[HSE06+D3] CoCr2O4 spinel (remark: D3 may have made this false): lattice parameter along the a axis = 8.278 Å; vs experiment: a = 8.332 Å (spinel, X-ray diffraction)
[MS2] K2CuNbS4 [Fddd]: formation energy per atom = -1.11 eV per atom
[r2SCAN+rVV10] cubic Nb3Sn: volume = 18.5 Å^3/atom; vs experiment: volume 18.64 Å³/atom (diffraction)
[BEEF-vdW] szomolnokite (FeSO4·H2O) [C2/c]: c33 = 62.2 GPa, c44 = 22.1 GPa, c66 = 29.6 GPa